formula & space group & system & theory & remark & V/N [Å3/atom] & measured \\
\hline
Cd$_2$SrAs$_2$ & P$\bar{3}$m1 & - & PBEsol & - & 25 & - \\
B$_5$P$_3$As$_2$ & R3m & - & GFN1-xTB (tight binding) & - & 12 & - \\
ceria (CeO2) & Fm-3m & - & r2SCAN & - & 13 & volume 13.20 Å³/atom (diffraction) \\
Hf2AuCuSi4 & P-4m2 & - & PET-MAD-S 1.6 (machine-learned potential) & - & 16 & - \\
YNbO4 & P-4m2 & at 20 GPa & SevenNet-0 (machine-learned potential) & doubtful & 11 & YNbO4 (C2/c) at ambient pressure: volume 12.22 Å³/atom (diffraction) \\
CoFeO$_2$ & P3m1 & - & PET-OMat-S (machine-learned potential) & doubtful: it relaxed to a cell whose proportions differ from the given one's by over 8% & 10 & - \\
AlYO$_3$ & R$\bar{3}$ & - & RPBE & - & 12 & AlYO3 (P63/mmc): volume 12.34 Å³/atom (diffraction) \\
TiInCs$_2$H$_6$ & Fm$\bar{3}$m & - & PBEsol & - & 17 & - \\
ordered InGa$_{0.5}$Al$_{0.5}$Se$_3$ & R3 & uniaxial strain ε = +2.25% along [0001] & PBEsol & - & 23 & - \\
NiCo$_5$ & P2/m & (001) in-plane biaxial strain of +1.5% & EAM (force field) & - & 12 & - \\
hcp Fe & - & P = 6 GPa & LDA & - & 9 & Fe (Im-3m) at ambient pressure: volume 11.84 Å³/atom (diffraction) \\
TaSi & Cmmm & - & PW91 & - & 16 & - \\
EuGd$_3$B$_{24}$ & P4/mmm & - & PBE+U & - & 10 & - \\
PdNi & Pm$\bar{3}$m & - & SevenNet-l3i5 (machine-learned potential) & - & 13 & - \\
CaZn2Si2 & P4/nmm & - & PBE & - & 19 & - \\
Cs2HfS3 & P21/m & - & SevenNet-l3i5 (machine-learned potential) & - & 30 & - \\
ordered Cd$_{0.2}$Hg$_{0.8}$Se & I$\bar{4}$m2 & - & r²SCAN+rVV10 & - & 29 & - \\
SnIn$_2$CuO$_6$ & P$\bar{6}$m2 & (0001) in-plane biaxial strain of -0.5% & PBEsol & - & 12 & - \\
TiHfC & R3m & (0001) in-plane biaxial strain of +1% & MACE-MPA-0 (machine-learned potential) & - & 15 & - \\
VTiCN & P4/mmm & uniaxial strain ε = +3% along [001] & GFN1-xTB (tight binding) & - & 9 & - \\
ordered Ca$_{0.5}$Sr$_{0.5}$SnO$_3$ & P4/mmm & P = 6 GPa & PW91 & - & 13 & - \\
δ-NbN & - & - & PBE & - & 11 & volume 10.50 Å³/atom (diffraction) \\
wurtzite CdTe & P63mc & - & WC & - & 34 & CdTe (F-43m): volume 34.01 Å³/atom (diffraction) \\
SnCl$_4$ & P2/c & - & PET-OMAD-S+D3(BJ) (machine-learned potential) & - & 25 & - \\